{"compound": "Ag3MoTe4", "space_group": "P-43m, cubic", "system": "double counting: fixed, kelvin: 600", "method": "PBEsol+DMFT at 600 K with a fixed double counting, paramagnetic", "DMFT gap in the paramagnetic phase [eV]": 0.0, "ratio of the DMFT effective mass to the band mass": 1.77, "γ per formula unit (DMFT) [mJ/(mol K²)]": 44.5, "DMFT long-time local moment along one axis in the paramagnetic state, maximum over sites [μ_B]": 1.00, "largest equal-time local moment ⟨m_z²⟩^(1/2) from dynamical mean-field theory (DMFT) [μ_B]": 1.98}
{"compound": "gamma-trititanium pentoxide", "space_group": "C2/c, monoclinic", "expt.": "Ti3O5 (C2/m): band gap 0.14 eV", "method": "r²SCAN+DMFT at 600 K with a fixed double counting, paramagnetic", "DMFT gap in the paramagnetic phase [eV]": 0.0, "equal-time local moment from DMFT [μ_B]": 1.284, "DMFT local moment m_loc on long timescales [μ_B]": 0.33}